Simulation summary

| compound | symmetry | case | experiment | functional | remark | result |
|---|---|---|---|---|---|---|
| vanadium aluminum carbide | R3m | - | - | HSE06 | - | DOS within ~0.2 eV of E$_{F}$ 0.353 states/eV per atom; ⟨v$_{F}$⟩ 5.262 10⁵ m/s |
| Sr2AsBr | R-3m, no. 166 | - | - | BEEF-vdW | - | average volume per atom 34.6 Å³ per atom |
| Pt5Ag | Cmmm | - | - | EAM (force field) | - | shear modulus (VRH average) 63.72 GPa; E$_{Hill}$ 177.0 GPa; Poisson's ratio (Voigt–Reuss–Hill average) 0.389; polycrystalline longitudinal sound velocity 4.190 km/s; aggregate shear-wave velocity V$_{S}$ 1.789 km/s; elastic Debye temperature θ$_{D}$ 243.8 K |
| Al$_{4}$ZnAs$_{4}$Se | R3m | - | - | MACE-MPA-0 (machine-learned potential) | - | average volume per atom 23.4 Å³ per atom |
| CdTeMoO$_{6}$ | P$\bar{4}$2$_{1}$m | - | band gap 3.59 eV (tetragonal) | r2SCAN | - | calculated energy gap 3.47 eV |
| BiSn$_{2}$TeSe$_{3}$ | C2 | - | - | r2SCAN | - | mean bond length between the Bi site and its 6 nearest neighbours 3.015 Å |
| BaSbO$_{3}$ | Pm$\bar{3}$m | pressure: 2 GPa | - | vdW-DF2 | - | DOS within ~0.2 eV of E$_{F}$ 0.155 states/eV per atom; shear modulus (VRH average) 68.06 GPa; E$_{Hill}$ 171.8 GPa; C11 216.0 GPa; C12 72.43 GPa; C44 65.67 GPa |
| Al$_{3}$W | I4/mmm | - | - | r2SCAN | - | density ρ 7.378 g/cm³; mean nearest-neighbour distance 2.693 Å; a-axis lattice constant 3.808 Å; c-axis length 8.220 Å; mean bond length between the W site and its 12 nearest neighbours 2.765 Å |
| Sc$_{4}$Sb$_{3}$Se | Pmm2 | - | - | r2SCAN | - | ΔH$_{f}$ -1.29 eV atom⁻¹ |
| sulfur dioxide | Aea2 | pressure: 2 GPa | SO2 (Aea2) at ambient pressure: volume 18.45 Å³/atom (143 K, diffraction) | r2SCAN+D3(BJ) | - | average volume per atom 15.0 Å³ per atom |
| FeMgLiO$_{3}$ | Imm2 | - | - | r2SCAN | - | effective mass of electrons 3.25 m_0 |
| CoTaTiSi$_{2}$ | I$\bar{4}$m2 | - | - | r2SCAN | doubtful | average volume per atom 15.2 Å³ per atom |
| Cs2AuCuTe2 | C2/m | - | - | PET-OMat-S+D3(BJ) (machine-learned potential) | - | lowest optical phonon frequency at Γ (imaginary shown as negative) 15.70 cm-1 |
| vanadium monoselenide | Cmcm | - | - | HSE06 | - | maximum site-projected spin moment 2.514 Bohr magnetons |
| NaAuS | Cmcm | - | - | PET-OMAD-S (machine-learned potential) | - | ΔH$_{f}$ -0.62 eV atom⁻¹ |
| GeSc$_{2}$S$_{4}$ | I$\bar{4}$m2 | - | - | PBEsol | - | average volume per atom 19.9 Å³ per atom |
| TaLuN$_{2}$O | P2$_{1}$/c | - | - | PBEsol | - | ΔH$_{f}$ -2.03 eV atom⁻¹ |
| MgCd3Zn6S10 | Pm | - | - | BLYP | - | hole effective mass m$_{h}$* harmonically averaged over directions 0.530 m_0 |
| CoSr$_{3}$N$_{3}$ | Cmcm | - | - | PBEsol | - | magnetic moment 0.00 μ_B/atom |
| InCoFe | P3m1 | - | - | LDA | - | DOS within ~0.2 eV of E$_{F}$ 0.929 states/eV per atom; near-E$_{F}$ spin polarization -36.34 %; maximum site-projected spin moment 2.624 Bohr magnetons; magnetocrystalline anisotropy K per atom (K > 0 for an easy axis) 0.037 meV atom⁻¹; K$_{MCA}$ (> 0 for an easy axis) 0.439 MJ/m³; μ$_{orb}$ of the most magnetic element 0.083 Bohr magnetons |
| RuNbLiGe | F$\bar{4}$3m | - | - | GAM | doubtful | static dielectric constant ε$_{0}$ 40.1 |
| TiGeO$_{4}$ | P2$_{1}$/c | - | - | r2SCAN | - | calculated min. direct gap 1.951 eV |
| CdPt$_{2}$Sc | P4/mmm | - | - | rMS-RPBEl | - | DOS within ~0.2 eV of E$_{F}$ 0.278 states/eV per atom; ⟨v$_{F}$⟩ 7.641 10⁵ m/s |
| Sn$_{4}$CGe$_{3}$ | P3m1 | under +1.8% shear between [0001] and [1$\bar{1}$00] | - | GFN1-xTB (tight binding) | - | strain energy 0.306 meV atom⁻¹; shear component of the stress tensor 0.229 GPa |
| TiHfCd2O6 | R3 | [0001] axis strained uniaxially by -3% | - | N12 | - | average volume per atom 12.1 Å³ per atom |
| C$_{12}$H$_{4}$F$_{4}$Cl$_{2}$O$_{2}$ | P$\bar{1}$ | - | - | rVV10 | - | average volume per atom 12.3 Å³ per atom |
| LuCaLiF$_{6}$ | P3 | ε_[1$\bar{1}$00] = +1.6%, uniaxial | - | PBEsol | - | average volume per atom 11.2 Å³ per atom |
| LaAuSbBi | Pmm2 | - | - | MS2 | - | calculated energy gap 0.00 eV |
| CuRu$_{4}$ | Immm | biaxial ε$_{∥}$ = +2.4%, (001) plane | - | PBEsol | - | DOS within ~0.2 eV of E$_{F}$ 1.112 states/eV per atom; strain energy 26.29 meV atom⁻¹; mean in-plane stress σ$_{∥}$ (positive = tensile) 12.70 GPa |
| PtPd$_{2}$V$_{3}$ | P4/mmm | ε_[110] = +0.8%, uniaxial | - | r2SCAN | - | a-axis lattice constant 2.677 Å; c-axis length 11.68 Å; density ρ 11.13 g/cm³; mean nearest-neighbour distance 2.677 Å; shortest center-to-vertex distance in the V coordination polyhedron 2.677 Å; maximum first-shell bond length around vanadium 2.727 Å |
| NiCaCl$_{6}$ | R$\bar{3}$ | - | - | PET-OMAD-S (machine-learned potential) | - | C44 17.52 GPa; Poisson's ratio (Voigt–Reuss–Hill average) 0.341; polycrystalline longitudinal sound velocity 3.910 km/s; aggregate shear-wave velocity V$_{S}$ 1.922 km/s; elastic Debye temperature θ$_{D}$ 228.8 K |
| Ti4CdC2As | P-6m2 | - | - | vdW-DF3-opt2 | - | DOS within ~0.2 eV of E$_{F}$ 0.716 states/eV per atom |